Compound & Space group & System & Theory & Remark & net magnetization [μB/atom] & experimental value \\
\hline
CdMnHf2O6 & Pmc21 & - & PBE+U & - & 0.0 & - \\
Pd$_{2}$Co$_{2}$SiGe & #187 & - & PBEsol & not the ground state & 0.2 & - \\
Cu$_{3}$Pt$_{2}$Co$_{3}$ & #99 & - & PBEsol & - & 0.7 & - \\
TaVS5 & I4mm & on the lattice of TaNbS5 & PBEsol & - & 0.1 & - \\
Sn$_{6}$Mn$_{6}$Mg & #191 & (0001) plane strained biaxially by -1.5% & PBEsol & - & 1.0 & - \\
CdCoSe2 & Cm & - & HSE06 & - & 0.0 & - \\
Mn$_{2}$K$_{3}$CsF$_{12}$ & #115 & - & r2SCAN & - & 0.3 & - \\
cubic perovskite FeSrO$_{3}$ & - & - & LDA & - & 0.7 & saturation moment per atom 0.7 μB (in a saturating field, 4 K, pulsed-field magnetization along [111]) \\
CoRu & #12 & ε_[010] = +2.25%, uniaxial & PBE & - & 0.5 & - \\
AlPd$_{3}$Ti$_{2}$Br$_{2}$ & #119 & in the Ti$_{2}$Pd$_{3}$AlI$_{2}$ lattice & PBE+D3(BJ) & - & 0.2 & - \\
Ni$_{4}$Co$_{2}$FeMn & #25 & - & vdW-DF-cx & - & 1.3 & - \\
MnLiAsO$_{4}$ & #82 & ε_[001] = -0.8%, uniaxial & PBE & - & 0.7 & - \\
CrNaK$_{3}$Cl$_{6}$ & #166 & at 8 GPa & PBEsol & - & 0.4 & - \\
Fe2CoNi & P2/m & +2% uniaxial strain along [010] & LDA & - & 1.9 & - \\
Au$_{2}$PtMn$_{3}$Sb$_{3}$ & #156 & in the Mn$_{3}$PtNi$_{2}$Sb$_{3}$ lattice & PBE & - & 1.4 & - \\
VWO$_{4}$ & #65 & - & PBE & - & 0.4 & - \\
NiWO4 & P2/c & +2.4% uniaxial strain along [100], other dimensions held & BLYP & - & 0.3 & - \\
InMn$_{3}$C & #221 & FM ordering & PW91 & - & 1.2 & - \\
Rb2KFeO3 & C2/m & - & r2SCAN & - & 0.0 & - \\
Fe$_{2}$SrOS$_{2}$ & #59 & - & PBEsol & - & 1.3 & - \\
NiRh$_{4}$Fe$_{5}$ & #83 & - & SCAN & - & 2.1 & - \\
VMnNiSn & F-43m & at 16 GPa & PBE & - & 0.4 & - \\
Co$_{5}$Fe$_{3}$ & #25 & (010) plane strained biaxially by +1.6% & PBEsol & doubtful & 1.0 & - \\
NiSnPF & #123 & - & LDA & - & 0.2 & - \\
ZnCo$_{3}$F$_{8}$ & #10 & - & r2SCAN & - & 0.8 & - \\
La2MnGa10 & I4/mmm & - & PBE & - & 0.0 & - \\
MnHgTe$_{2}$ & #164 & in the CdMnTe$_{2}$ lattice & WC & - & 0.9 & - \\
CdMnC$_{2}$O$_{6}$ & #148 & in the MnFeC$_{2}$O$_{6}$ lattice & r2SCAN+rVV10 & - & 0.5 & - \\
InCoNi & #194 & - & revPBE & - & 0.4 & - \\
CsCl-type PdMn & - & - & PBE & not the ground state & 2.2 & - \\
VTi$_{3}$O$_{8}$ & #8 & - & LDA & - & 0.1 & - \\
MgCo$_{4}$Ge & #187 & at 10 GPa & PBE & doubtful & 0.5 & - \\